Calculations on tetragonal Sn2InMg2 [P4/mbm] with r2SCAN yield an Im ε_inter at ħω = 3 eV of 9.3 and an Im ε_inter at ħω = 5 eV of 2.2. With r2SCAN, we obtain for nickel a normalized volume derivative of the magnetic moment, (V/M)(dM/dV) of 0.74 and a hydrostatic bulk modulus of 219 GPa. When it is measured, the bulk modulus is 187.6 GPa (0 K). With r2SCAN, we obtain for monoclinic SnZrSr2O6 [P2_1/c] an electron DOS mass m_de of 0.68 m0, an effective density of states for electrons at T = 300 K of 1.4e+19 cm^-3, an E_CB2 − E_CB1 of 0.00 eV, a hole effective mass of 3.2 m0, a valence-band density-of-states effective mass of 9.4 m0 and an effective valence band density of states (300 K) of 7.2e+20 cm^-3. With r2SCAN, we obtain for tetragonal Cu4Sr2GeP3 [P-4m2] an average Bader charge of Sr of 1.39 e, an average Bader charge of Cu of 0.08 e, an average Bader charge of Ge of -0.14 e and an average Bader charge of P of -0.99 e. Calculations on rhombohedral SnLa2SrO6 [R3] with r2SCAN yield a C11 of 215 GPa, a C12 of 115 GPa, a C13 of 70.6 GPa, a C33 of 104 GPa, a C44 of 49.0 GPa and a C14 of -2.2 GPa. With r2SCAN+U, we obtain for KFe3(CO3)4 [C2] a calculated smallest direct band-gap energy E_g,dir of 0.60 eV. With r2SCAN, we obtain for Sr2RhZn3 [Pmm2] a ρ × λ (worst axis) of 20.6 ×10⁻¹⁶ Ω m². With r2SCAN+U, we obtain for orthorhombic Sc2Cu2Ba4O9 [Fmmm] a d_NN(Cu–O) of 1.82 angstrom, a d_NN(Sc–O) of 2.06 angstrom and a d_NN(Ba–O) of 2.68 angstrom. With r2SCAN, we obtain for Ag5OF4 [I4/m] a net spin moment of 0.10 μB/atom. Calculations on triclinic Cr2Ti3VP6O24 [P1] with r2SCAN+U yield a distance to the convex hull of 35 meV atom⁻¹ and a ρ of 3.24 g/cm³. With r2SCAN+rVV10 shifted to the HSE06 gap, we obtain for monoclinic C6H8N2O4 [P2_1/c] a direct absorption onset at α = 1 μm⁻¹ of 4.92 eV, a calculated absorption edge offset above E_g of 0.33 eV, a direct absorption onset at α = 10 μm⁻¹ of 5.35 eV, a direct absorption coefficient at 589 nm of 0.00 per μm and an ideal solar cell efficiency η (thickness L = 0.5 μm, direct absorption) of 0.0 %. Calculations on orthorhombic ordered Sr0.5Ca0.5Ga2O4 [Imm2] with r2SCAN + spin-orbit coupling yield a spin splitting ΔE_VB of 1 meV and a SOC-induced conduction-band spin splitting of 0.00 meV. With r2SCAN, we obtain for hexagonal Ta7BiO19 [P-6c2] a bandgap (r2SCAN, SOC not included) of 3.57 eV. Calculations on chlorothiazide form I (C7H6O4N3S2Cl) with HSE06 yield a calculated band gap E_g of 4.47 eV. Calculations on trigonal Sn7In2 [P-31m] with r2SCAN yield an indium 5s occupation number per atom of 1.4, an occupied In 5s band centre relative to E_F of -4.40 eV, an indium 5p occupation number per atom of 1.7, an occupied In 5p band centre relative to E_F of -4.08 eV, a tin 5s occupation number per atom of 1.7 and an occupied Sn 5s band centre relative to E_F of -6.44 eV. With r2SCAN, we obtain for Ba2AlAmO5 [P21] an electron DOS mass m_de of 11 m0, an effective density of states for electrons at T = 300 K of 9.7e+20 cm^-3, a gap to the next-higher conduction band in the same spin channel of 0.00 eV, an absolute energy difference between the majority- and minority-spin conduction band edges of 1.32 eV, a hole effective mass of 48 m0 and a valence-band density-of-states effective mass of 17 m0. With r2SCAN+rVV10, we obtain for rhombohedral IrSF [R3m] a mean Bader basin volume V_Bader of Ir of 15.8 Å^3, a mean Bader basin volume V_Bader of S of 18.8 Å^3 and a mean Bader basin volume V_Bader of F of 12.7 Å^3. With r2SCAN, we obtain for tetragonal SnMgDy [I4/mmm] a Dy 5d partial density of states at the Fermi level per eV per Dy atom of 0.60, a Sn 5s partial density of states at the Fermi level per eV per Sn atom of 0.011 and a Sn 5p partial density of states at the Fermi level per eV per Sn atom of 0.23. Calculations on monoclinic Al11PdY [C2/m] with r2SCAN yield a principal EFG component V_zz at the Y site of 1.82 ×10²¹ V/m² and an Y-site field-gradient asymmetry parameter of 0.93. With HSE06, we obtain for tetragonal calcium lanthanum sulfide [I-42d] a calculated smallest direct band-gap energy E_g,dir of 3.09 eV and a calculated electronic band gap E_g with SOC included of 3.05 eV. In the lab, CaLa2S4 (Th3P4 type, I-43d) shows a band gap of 2.7 eV (powder). With r2SCAN, we obtain for trigonal W3V8Ta [P3m1] a tantalum 5d occupation number per atom of 4.0, an occupied Ta 5d band centre relative to E_F of -2.06 eV, a vanadium 3d occupation number per atom of 4.0, an occupied V 3d band centre relative to E_F of -1.76 eV, a tungsten 5d occupation number per atom of 4.9 and an occupied W 5d band centre relative to E_F of -2.29 eV. Calculations on tetragonal GaZn2Ni9 [P4/mmm] with r2SCAN yield a net magnetization of 0.34 T and a spin polarization at the Fermi level of -62 %. With r2SCAN, we obtain for tetragonal Ni3CoLa2Si4 [P-4m2] a C11 of 237 GPa, a C12 of 67.9 GPa, a C13 of 85.5 GPa, a C33 of 160 GPa, a C44 of 88.6 GPa and a C66 of 67.0 GPa. Calculations on Hf2NbSi2 [P4/mbm] with r2SCAN yield an Im ε_inter at ħω = 0.5 eV of 43, an Im ε_inter at ħω = 0.75 eV of 36, an Im ε_inter at ħω = 1 eV of 31, an Im ε_inter at ħω = 1.25 eV of 27, an Im ε_inter at ħω = 1.5 eV of 24 and an Im ε_inter at ħω = 2 eV of 18. With r2SCAN+rVV10 shifted to the HSE06 gap, we obtain for triclinic RhTl3F7 [P1] a calculated absorption edge offset above E_g of 0.03 eV, a direct absorption onset at α = 10 μm⁻¹ of 0.90 eV, a direct absorption coefficient at 589 nm of 3.3 per μm and an ideal solar cell efficiency η (thickness L = 0.5 μm, direct absorption) of 24.7 %. With GW (G0W0@r2SCAN), we obtain for monoclinic BiTeSe [C2/m] a calculated smallest direct band-gap energy E_g,dir of 0.79 eV, a renormalisation factor Z at the valence-band maximum of 0.75 and a quasiparticle residue at the bottom of the conduction band of 0.75. Calculations on tetragonal Zn4Mg8Y [I4/mmm] with r2SCAN yield an ε′(633 nm) of -24 and an imaginary part of the dielectric constant at a wavelength of 633 nm of 30. Calculations on tetragonal Ga5CuTi4 [P4/m] with r2SCAN yield an Im ε_inter at ħω = 3 eV of 14 and an Im ε_inter at ħω = 5 eV of 17. Calculations on monoclinic HgAg4Ge2S7 [Cc] with r2SCAN yield an electron effective mass along [101] of 0.15 m0 and an electron effective mass perpendicular to that direction of 0.20 m0. With r2SCAN, we obtain for Cr2MnAl [Immm] an average imaginary part of the interband relative permittivity (800–2500 nm) of 26. With r2SCAN, we obtain for tetragonal CoMoSrP2 [I-4m2] (remark: With all its spins parallel, the crystal lies 22 meV per spin above this order in r2SCAN, which is far more than in the model. So its spins don't follow the model, and none of these values can be relied on) a ⟨μ_spin(Co)⟩ including induced moments of 1.34 μ_B. Calculations on Na2Ag2PaTe4 [C2/m] with r2SCAN+rVV10 yield an electron band mass of 2.60 m0.